Crystal; Symmetry; Method; Remark; Result; experiment
orthorhombic LaFe₂Ga₈; Pbam; DFT-r2SCAN; -; "nearest-neighbour Fe–Ga distance 2.33 Å; nearest-neighbour Ga–Ga distance 2.65 Å; nearest-neighbour La–Ga distance 3.15 Å"; -
Sc3CuGa3Ge2; P-62m; DFT-r2SCAN; -; "4p orbital population per Ga atom (occupied states) 2.4; EF-referenced center of mass of the occupied Ga 4p partial DOS -3.99 eV; 4s orbital population per Ge atom (occupied states) 1.3; EF-referenced center of mass of the occupied Ge 4s partial DOS -9.23 eV; 4p orbital population per Ge atom (occupied states) 3.1; EF-referenced center of mass of the occupied Ge 4p partial DOS -3.40 eV"; -
Cs2MnFe(CN)6; Fm-3m; DFT-r2SCAN; -; "EFG tensor eigenvalue Vzz for Cs 0.00 ×10²¹ V/m²; EFG tensor eigenvalue Vzz for Mn 0.00 ×10²¹ V/m²; EFG tensor eigenvalue Vzz for Fe 0.00 ×10²¹ V/m²; EFG tensor eigenvalue Vzz for C -6.21 ×10²¹ V/m²; EFG asymmetry (C) 0.00; EFG tensor eigenvalue Vzz for N -5.77 ×10²¹ V/m²"; -
Ca2Ru3RhSi4; P-4m2; DFT-r2SCAN; -; "stiffness coefficient c11 255 GPa; stiffness coefficient c12 97.5 GPa; stiffness coefficient c13 76.6 GPa; stiffness coefficient c33 167 GPa; stiffness coefficient c44 68.3 GPa; stiffness coefficient c66 118 GPa"; -
tetragonal Bi₂Cu₂ScO₄Te₂; I4/mmm; r2SCAN+rVV10; -; "Re(ε) at 633 nm 8.3; imaginary part of the dielectric constant at a wavelength of 633 nm 1.7"; -
orthorhombic LaNi₆Zn₆; Immm; DFT-r2SCAN; -; "L* 82; CIELAB a* 3; CIELAB b* (+ yellow, − blue) 7; CIE 1976 a,b chroma 8"; -
KNa2VBr6; R3; r2SCAN+U+rVV10; -; "E_above_hull 49 meV/atom; mass density 3.43 g/cm^3"; -
triclinic RbSn₂MoF₈; P1̄; r2SCAN+U; -; "mean Bader atomic volume of rubidium 26.7 Å³; mean Bader atomic volume of tin 24.4 Å³; mean Bader atomic volume of molybdenum 13.5 Å³; mean Bader atomic volume of fluorine 15.2 Å³"; -
monoclinic LiTl₂GaI₄; P2/m; r2SCAN+rVV10; -; "E_above_hull 73 meV/atom; cohesive energy per atom 2.64 eV per atom; mass density 5.72 g/cm^3; ΔEf with SOC -0.694 eV per atom"; -
rhombohedral Na₄Pd₃O₈; R3̄m; DFT-r2SCAN; -; conduction-band effective mass 1.80 mₑ; -
LaFe2As2; I4/mmm; DFT-r2SCAN; -; "shear modulus 38.3 GPa; E-modulus 100 GPa; Poisson's ratio 0.31; mass density 7.03 g/cm^3; hydrostatic bulk modulus 86.6 GPa; universal anisotropy index A^U 0.40"; -
rhombohedral SrHfAs₂; R3̄m; DFT-r2SCAN; -; heat of formation -1.3 eV per atom; -
VPd3; P63/mmc; DFT-r2SCAN; metallic, and in good metals electrons carry most of the heat; "B/G 3.04; speed of longitudinal sound waves 5.03 km/s; transverse speed of sound 2.41 km/s; Debye sound velocity vD 2.71 km/s; characteristic Debye temperature Θ 330 K; minimum lattice thermal conductivity 0.92 W m⁻¹ K⁻¹"; VPd3 (I4/mmm): longitudinal speed of sound = 5.137 km/s (polycrystal, ultrasonic), transverse speed of sound = 2.664 km/s (polycrystal, ultrasonic)
monoclinic Ti₂Pd₃Au₆; C2/m; DFT-r2SCAN; -; heat of formation -0.4 eV per atom; -
orthorhombic BaZr₅N₇; Cmcm; DFT-r2SCAN; -; "unscreened plasma energy of the conduction electrons 2.30 eV; lowest bare plasma energy over all polarisations 0.66 eV; lowest plasmon energy 1.20 eV; extent of the optically clear region above the plasmon energy 0.11 eV; solar-weighted absorptance of an optically thick sample 69 %; VLT (10 nm film) 78 %"; -
orthorhombic ordered Ba₂.₅Sr₁.₅Au; Ibam; DFT-r2SCAN; -; "nearest-neighbour Sr–Au distance 3.11 Å; nearest-neighbour Ba–Au distance 3.23 Å; nearest-neighbour Ba–Ba distance 4.47 Å"; -
cubic Sr₄Ti₃TaO₁₂; Im3̄m; r2SCAN+U; -; "3d orbital population per Ti atom (occupied states) 2.0; EF-referenced center of mass of the occupied Ti 3d partial DOS -5.72 eV; 5d orbital population per Ta atom (occupied states) 2.5; EF-referenced center of mass of the occupied Ta 5d partial DOS -7.18 eV; 2p orbital population per O atom (occupied states) 5.1; EF-referenced center of mass of the occupied O 2p partial DOS -5.39 eV"; -
orthorhombic SrHo₂S₄; Pnma; DFT-r2SCAN; -; conduction-band effective mass 0.52 mₑ; -
CeAg8Se6; R-3; DFT-r2SCAN; -; "basal-plane hole effective mass 1.8 mₑ; hole effective mass along the c axis 2.4 mₑ"; -
tetragonal Fe₅AlSi₄; P4/mmm; DFT-r2SCAN; -; "nearest-neighbour Fe–Si distance 2.31 Å; nearest-neighbour Fe–Al distance 2.46 Å"; -
trigonal La₃In₂Al; P3̄m1; DFT-r2SCAN; -; "interband contribution to ε2 at 0.5 eV 9.3; interband contribution to ε2 at 0.75 eV 30; interband contribution to ε2 at 1 eV 52; interband contribution to ε2 at 1.25 eV 48; interband contribution to ε2 at 1.5 eV 38; interband contribution to ε2 at 2 eV 21"; -
C7H8N4S; P21; r2SCAN+rVV10; -; K0 12 GPa; -
triclinic Li₂SrMnCl₈; P1̄; r2SCAN+U+rVV10; -; "electron effective mass for density of states calculations 8.1 mₑ; conduction band effective density of states Nc at 300 K 5.8e+20 cm^-3; E(next same-spin CB) − E(lowest CB) 0.28 eV; hole eff. mass 3.1 mₑ; hole DOS mass mdh 4.0 mₑ; 300 K effective density of valence-band states NV 2e+20 cm^-3"; -
tetragonal Ti₆C₂O; P4₂/mnm; DFT-r2SCAN; -; density of states at the Fermi level 0.50 per eV per atom; -